Computed values

We ran r2SCAN+rVV10 on FeGeTe3 (Pca21) and found that its computed minimum direct band gap is 0.46 eV.

We ran r2SCAN+U on Gd2VO5 (P21/c) (remark: the magnetic order is undecided) and found that its max. atomic moment is 6.83 μB, its μ_0M_s is 0.74 T and its FM stabilisation energy against the most favourable competing order is -3 meV per magnetic atom.

As measured, BiAu2 (Fd-3m) has a volume of 20.87 Å³/atom (diffraction). When BiAu2 (Fd-3m) (no spin) is calculated with DFT-r2SCAN, the V/N is 21.5 Å³ per atom.

Experiment gives AgGaS2 (phase not stated) a band gap of 2.7 eV (single crystal, approximate). When silver gallium sulfide (P63/mmc) is calculated with DFT-HSE06, the computed band gap is 0.83 eV.